Crystal & Space group & System & Functional & Remark & Result & experiment \\
\hline
In$_{2}$GaAs$_{3}$ & I$\bar{4}$m2, #119 & biaxially strained by +2.4% in the (001) plane & DFT (PBEsol) & - & V/N 27 A^3/atom & - \\
rutile HfO2 & P42/mnm & - & DFT (PBE) & doubtful & mean Hf-site bond distance (CN = 6) 2.107 Å & - \\
C16 Zr$_{2}$Ni & I4/mcm, #140 & - & LAK & - & V/N 19 A^3/atom & volume = 18.47 Å³/atom (diffraction) \\
NbMoRuCo & Pmmm, #47 & - & DFT (PBEsol) & - & V/N 14 A^3/atom & - \\
MoSSe & P$\bar{6}$m2, #187 & - & PBE+D3(BJ) & - & electron band mass 0.63 m_e & - \\
AuSbS2 & C2/m & - & DFT (PBE) & - & minimum first-shell distance around S 2.573 Å; longest S bond length in the first coordination shell 2.810 Å & - \\
4H-SiC & - & biaxially strained by +1.6% in the (0001) plane & DFT (PBE) & - & E(ε) − E(0) 9.305 meV atom⁻¹; average in-plane stress (tensile positive) 8.679 GPa & - \\
ordered GaAs$_{0.75}$Sb$_{0.25}$ & Amm2, #38 & - & r2SCAN meta-GGA & doubtful: it includes the strain energy of another functional's geometry & enthalpy of formation -0.4 eV atom⁻¹ & - \\
AlN & - & - & GW (G0W0 from PBE) & - & computed direct band gap 5.868 eV & band gap = 6.2 eV (2H, 300 K) \\
Ge2Bi2Te5 & R3m & +1% biaxial strain in the (0001) plane & rev-vdW-DF2 & - & computed direct band gap 0.329 eV & - \\
TiPtS$_{4}$ & P2/m, #10 & - & r2SCAN meta-GGA & doubtful: it includes the strain energy of another functional's geometry & enthalpy of formation -0.9 eV atom⁻¹ & - \\
Nb$_{3}$Si & Pm$\bar{3}$n, #223 & at the lattice parameters of Mo$_{3}$Si & PET-OMat-S (machine-learned potential) & - & polycrystalline shear modulus in the Voigt-Reuss-Hill approximation 120.5 GPa; Young's modulus E in the Hill approximation 321.4 GPa; C$_{11}$ 512.5 GPa; C$_{12}$ 225.9 GPa; C$_{44}$ 107.4 GPa; ν$_{VRH}$ 0.333 & - \\
ordered MoSe$_{0.5}$S$_{1.5}$ & - & 2D form, uniaxial strain ε$_{xx}$ = +1.2%, x ∥ shortest lattice vector & GFN1-xTB (tight binding) & - & electron band mass 0.54 m_e & - \\
Hf2VCo & P4/mmm & - & r2SCAN meta-GGA & - & density of states N(E) averaged over approximately E$_{F}$ ± 0.2 eV 1.021 states/eV per atom; average band velocity magnitude at E$_{F}$ 3.253 10⁵ m/s & - \\
MgInAlO$_{4}$ & Imma, #74 & - & MACE-MPA-0 (machine-learned potential) & - & polycrystalline shear modulus in the Voigt-Reuss-Hill approximation 76.07 GPa; Young's modulus E in the Hill approximation 196.5 GPa & - \\
RuCoPtCu & P4mm, #99 & - & DFT (PBEsol) & doubtful & net magnetization 0.1 Bohr magnetons per atom & - \\